Crystal	Symmetry	System	observed	Method	Remark	Result
indium monosulfide	R-3m	-3% (0001) biaxial strain	unstrained InS (Pnnm): highest zone-centre phonon 317.6 cm⁻¹ (single crystal, 300 K, Raman scattering)	rev-vdW-DF2	without LO-TO splitting	highest-frequency Γ mode without LO–TO splitting 302 cm^-1
LiTaIrGa	F-43m	-	-	DFT (PBEsol)	-	K0 195 GPa
YLiO2	R-3m	-	-	DD-RSH-CAM	-	calculated band gap 6.5 eV
fluorite-type lanthanum dihydride	Fm-3m	-	band gap 0 eV (metallic, no gap)	LAK	-	calculated band gap 0.0 eV
Zr2SiN	R-3m	-	-	r2SCAN meta-GGA	-	calculated band gap 0.0 eV
Cd5S2SeTe2	C2/m	-	-	DFT (PBEsol)	-	cell volume per atom 23 Å³/atom
CaHfTiPt2	I-4m2	-	-	HSE06 hybrid DFT	without LO-TO splitting	highest-frequency Γ mode without LO–TO splitting 257 cm^-1
Cd4MgS4Se	R3m	+0.8% (11-20) biaxial strain	-	r2SCAN meta-GGA	-	strain-induced change in total energy 0.907 meV/atom; average in-plane stress (tensile positive) 0.711 GPa
BaZnGa2Al	I-4m2	+1% uniaxial strain along [001]	-	HSE06 hybrid DFT	-	D(E) averaged from about 0.2 eV below to about 0.2 eV above EF 0.269 states/eV per atom; strain-induced change in total energy 0.541 meV/atom; longitudinal stress in uniaxial tension (+) or compression (−) 0.683 GPa
Ba2PtH4	I4/mmm	-	-	BLYP+D3(BJ)-ATM	-	me* 0.52 m₀
TiCr5Ga2	P-4m2	-	-	DFT-LDA	-	D(E) averaged from about 0.2 eV below to about 0.2 eV above EF 0.816 states/eV per atom
KSbS2	C2/c	[010] axis strained uniaxially by +1.5%	-	r2SCAN meta-GGA	-	longest center-to-vertex distance in the S coordination polyhedron 2.773 Å; average Poisson strain -0.346 %
Hf2Ge	I4/mcm	+1% uniaxial strain along [110], other dimensions held	-	PET-MAD-S 1.6 (machine-learned potential)	-	softest optical mode frequency at q = 0 (negative if unstable) 81.62 cm^-1
B5N4Sb	Imm2	-	-	DFT (PBEsol)	without LO-TO splitting	highest-frequency Γ mode without LO–TO splitting 1057 cm^-1
Ba2RhPd	R3m	+0.75% uniaxial strain along [1-100]	-	r2SCAN meta-GGA	without LO-TO splitting	highest-frequency Γ mode without LO–TO splitting 206 cm^-1
TiHg2Cu3	P-3m1	-	-	PET-OMat-S (machine-learned potential)	-	formation enthalpy 0.1 eV per atom
LuAuSi	P63/mmc	in the unit cell of LaAuSi	-	HSE06 hybrid DFT	-	calculated band gap 0.0 eV
InAl3P3N	P3m1	-	-	DFT (PBEsol)	-	cell volume per atom 19 Å³/atom
Ge4SeTe3	Cmmm	-	-	DFT (PBEsol)	-	formation enthalpy -0.1 eV per atom
Ti2NbIn	Cmmm	-	-	optB86b-vdW	-	calculated band gap 0.0 eV
Co3Si	Pm-3m	+1.5% biaxial strain in the (111) plane, other dimensions held	unstrained Co3Si (phase not stated): band gap 0 eV (metallic, no gap)	HSE06 hybrid DFT	-	calculated band gap 0.0 eV
B2NP	P-4m2	(110) biaxial strain, ε∥ = +2.4%, ε⊥ = 0	-	PET-OMat-S (machine-learned potential)	-	strain-induced change in total energy 16.75 meV/atom; average in-plane stress (tensile positive) 12.37 GPa
Sc4InC2S	P-6m2	-	-	PET-MAD-S 1.6 (machine-learned potential)	-	K0 87 GPa
Rb2KAlF6	P-3m1	-	-	HSE06+BSE	-	binding energy of the first direct exciton 1.885 eV; optical gap (lowest bright exciton) 5.788 eV; n_BSE(589 nm) 1.372
CdWN2	P63/mmc	-	-	LAK	-	D(E) averaged from about 0.2 eV below to about 0.2 eV above EF 0.106 states/eV per atom
LaRhCo2	R-3m	-	-	DFT (PBEsol)	-	softest optical mode frequency at q = 0 (negative if unstable) 65.01 cm^-1
ScAgSn	P-6m2	-	-	MACE-MPA-0 (machine-learned potential)	-	formation enthalpy -0.4 eV per atom
AuRhTe2	R-3m	-	-	DFT (PBEsol)	-	K0 80 GPa
NbIr4	I4/m	-	-	HSE06 hybrid DFT	-	calculated band gap 0.0 eV
MgBeZn4S6	P3m1	-	-	LAK	-	me* 0.26 m₀
Ag3CuNi2Sn2	Amm2	-	-	rev-vdW-DF2	-	D(E) averaged from about 0.2 eV below to about 0.2 eV above EF 0.469 states/eV per atom
TiRu	Cmmm	-	TiRu (Pm-3m): volume 14.47 Å³/atom (diffraction)	r2SCAN+rVV10	-	cell volume per atom 15 Å³/atom